In the lab, LaGe (Cmcm) shows a volume of 26.46 Å³/atom (diffraction). According to PBEsol, at 300 K with vibrations, LaGe (lanthanum monogermanide) (space group Pnma, orthorhombic) has a mean atomic volume at T = 300 K from the PBEsol functional with lattice vibrations of 26.18 Å3/atom.